double perovskite BiCuCs₂Cl₆ [Fm3̄m, #225] by MACE-MPA-0 (machine-learned potential) (remark: doubtful: it relaxed to a cell whose proportions differ from the given one's by over 8%) → enthalpy of formation -1.44 eV atom⁻¹
YLa₃Ca₂O₈ [Amm2, #38] by HSE → calculated band gap Eg 3.98 eV
Pd₅Pt [C2/m, #12] by EAM (force field) → K0 208 GPa
CdPd₂Sc [Fm3̄m, #225] by r²SCAN → K0 127 GPa
ordered LiLuPdSn₀.₅Si₀.₅ [R3m, #160] by HSE → calculated band gap Eg 0.55 eV
Al₃Ru₂ [I4/mmm, #139] by rSCAN → near-Fermi-level density of states (DOS, window half-width ≈ 0.2 eV) 0.245 states/eV per atom
Ga₃Cr [I4/mmm, #139] by HSE (remark: not the ground state) → calculated band gap Eg 0.00 eV
ordered SnS₁.₅Se₀.₂₅Te₀.₂₅ [R3m, #160], +5.4% [112̄0]/[0001] shear strain by HSE → calculated band gap Eg 0.87 eV
chalcopyrite CdSiAs₂ by GGA-PBEsol → hole effective mass (harmonic mean over directions) 0.104 mₑ
SrI₂ [P6₃/mmc, #194] by RPA@r2SCAN → enthalpy of formation -1.91 eV atom⁻¹ [observed: SrI2 (Pbca): formation enthalpy = -567 kJ/mol (298 K)]
Al₄CuCo₃ [P3m1, #156] by r2SCAN+rVV10 → V/N 12.9 Å³ per atom
ordered FeCo₂Al₀.₅Ga₀.₅ [P4/nmm, #129] by GGA-PBEsol → V/N 11.2 Å³ per atom
CrRu2MgZn [Pmmn], +1.5% biaxial strain in the (100) plane by HSEsol → calculated band gap Eg 0.00 eV
Sm₂BaSe₃ [P3̄m1, #164] by GGA-PBEsol → near-Fermi-level density of states (DOS, window half-width ≈ 0.2 eV) 3.326 states/eV per atom, degree of spin polarisation around EF 96.12 %, largest on-site spin moment 5.647 μB
Cu₃Pt₄Co [I4/mmm, #139] by SOGGA → magnetization M 0.00 μ_B/atom
Al₂Pt₂CoCrTi₂ [F222, #22] by GGA-PBEsol → enthalpy of formation -0.66 eV atom⁻¹
Ga₃Cd₂ZnV [C2/m, #12] by r²SCAN → calculated band gap Eg 0.00 eV
Ta6WMo [Cmmm] by TASK → near-Fermi-level density of states (DOS, window half-width ≈ 0.4 eV) 0.994 states/eV per atom
ordered Ga₀.₈₇₅Al₀.₁₂₅Te₀.₂₅Se₀.₇₅ [P3m1, #156], -1% [11̄00] uniaxial strain by GLLB-SC → hole effective mass (harmonic mean over directions) 0.329 mₑ
TaHf₂VSi₄ [Pmmm, #47], at 3 GPa by GGA-PBEsol → near-Fermi-level density of states (DOS, window half-width ≈ 0.2 eV) 0.500 states/eV per atom
P₄Se₂S₃ [C2/c, #15] by HSE06+D3(BJ) → threshold energy for strong absorption (10 per micrometer) 2.152 eV, optical reflectivity at a wavelength of 589 nm 31.96 %, refractive index at 589 nm 3.563, refractive index at 193 nm 2.334, Im(ñ) at 193 nm 1.544
CuAgCl₆ [R3̄, #148], at 3 GPa by r²SCAN → V/N 20.4 Å³ per atom
BaSnZrTiO6 [P4mm], -0.75% biaxial strain in the (001) plane by GGA-PBEsol → calculated smallest valence-to-conduction band gap at the same k-point 2.030 eV
L21 AlCo₂Ti by GGA-PBEsol → stiffness matrix element C12 144.0 GPa, stiffness matrix element C44 126.4 GPa, largest on-site spin moment 0.546 μB, Voigt-Reuss-Hill Poisson ratio ν_VRH 0.275, vL (polycrystal) 7.043 km s⁻¹, transverse sound velocity vt of the polycrystalline aggregate 3.924 km s⁻¹ [observed: ordered moment = 0.35 μB (for Co)]